{"formula": "tetragonal Ti4AgZn", "sg": "P4/mmm", "xc": "GGA-PBEsol", "frequency of the lowest Γ-point optical mode (negative values denote imaginary frequencies) [cm⁻¹]": 95.36, "300 K lattice-scattering resistivity in the basal plane [μΩ·cm]": 60.74, "phonon-limited electrical resistivity ρc at 300 K [μΩ·cm]": 59.89, "electron-phonon coupling parameter": 0.418, "electron MFP at 300 K [nm]": 3.379}
{"formula": "LaYCN2O2", "sg": "P3m1", "case": "at 20 GPa", "xc": "r²SCAN", "remark": "without LO-TO splitting", "highest-frequency Γ mode without LO–TO splitting [cm⁻¹]": 2236}
{"formula": "tetragonal Nb2Ni", "sg": "I4/mcm", "case": "(100) in-plane biaxial strain of +2.4%", "xc": "WC", "calculated E_gap [eV]": 0.00}
{"formula": "rhombohedral ordered PbSe0.2Te0.8", "sg": "R-3m", "xc": "r²SCAN+SOC", "mean atomic volume [Å³ per atom]": 33.6}
{"formula": "tetragonal TaAgAl", "sg": "I4mm", "xc": "HSE06", "elastic Debye temperature θD [K]": 279.3}
{"formula": "rhombohedral YGaCO", "sg": "R-3m", "xc": "r²SCAN", "orientationally averaged effective hole mass (harmonic average) [m_e]": 0.292}
{"formula": "trigonal ordered GaP0.75Sb0.25", "sg": "P3m1", "xc": "r²SCAN", "remark": "without LO-TO splitting", "highest-frequency Γ mode without LO–TO splitting [cm⁻¹]": 373}
{"formula": "tetragonal NaMg4Sb3", "sg": "P4/mmm", "case": "P = 2 GPa", "xc": "HSE06", "lattice parameter a [Å]": 4.561, "unit-cell parameter c [Å]": 10.58, "calculated density [g/cm^3]": 3.664, "mean nearest-neighbour distance [Å]": 2.922, "Na-site bond length averaged over the 20 nearest neighbours [Å]": 4.061}
{"formula": "tetragonal NaLiTe", "sg": "P42/mmc", "xc": "r²SCAN", "electron band mass [m_e]": 0.31}
{"formula": "hexagonal ScPt2Ga", "sg": "P63/mmc", "xc": "WC", "remark": "doubtful: it includes the strain energy of another functional's geometry", "formation enthalpy [eV atom⁻¹]": -1.03}
{"formula": "hexagonal Mn3Sn", "sg": "P63/mmc", "xc": "HSE06", "mean atomic volume [Å³ per atom]": 18.4, "expt.": "volume 15.77 Å³/atom (diffraction)"}
{"formula": "hexagonal YCuSn", "sg": "P63mc", "xc": "HSE06", "calculated E_gap [eV]": 0.00}